Calculations on TiSnPt2S8 [C2/m] (biaxial ε∥ = +2.4%, (001) plane) with PBE yield a volume of 22 Å³ per atom. Calculations on PbGeSeTe [R3m] with PBEsol yield a mean electron mass of 0.14 electron masses. With vdW-DF-cx, we obtain for TaMoTe4 [Pm] a density of states within about 0.2 eV of the Fermi level of 0.609 states/eV per atom, a shear modulus (Hill average) of 33.80 GPa, a Young's modulus (Hill average) of 83.70 GPa and a Poisson's ratio (Hill average) of 0.238. With PBEsol, we obtain for CrB-type YGe a density of states within about 0.2 eV of the Fermi level of 0.508 states/eV per atom. Calculations on BaPbHf2O6 [Amm2] with vdW-DF-cx (remark: without LO-TO splitting) yield a top optical phonon of 749 cm⁻¹. With PBE+D3(BJ), we obtain for GaAlAsSb [R3m] (+2% biaxial strain in the (0001) plane) a volume of 27 Å³ per atom. With PBEsol, we obtain for LaTaO4 [P-4m2] an energy of formation of -3.0 eV per atom. Calculations on NaCl-type LaN ([110]–[001] shear strain: +4.5%) with HSEsol yield a calculated smallest direct gap of 0.687 eV. In the lab, GaAs (F-43m) shows a volume of 22.59 Å³/atom (diffraction). Calculations on wurtzite GaAs with PBEsol+D3(BJ) yield a volume of 23 Å³ per atom. With PBEsol, we obtain for AlB2-type LuB2 (biaxial ε∥ = -0.5%, (0001) plane) a calculated band gap of 0.0 eV. Calculations on Sr2ZrTaO6 [P4/mmm] (in the Ba2ZrTaO6 lattice) with PBEsol yield a density of states within about 0.2 eV of the Fermi level of 0.195 states/eV per atom. With Stillinger-Weber (force field), we obtain for wurtzite HgS [P6_3mc] (wurtzite starting geometry) a shear modulus (Hill average) of 24.23 GPa, a Young's modulus (Hill average) of 65.04 GPa, an elastic constant C11 of 102.7 GPa, an elastic constant C12 of 54.01 GPa, an elastic constant C13 of 49.01 GPa and an elastic constant C33 of 107.7 GPa.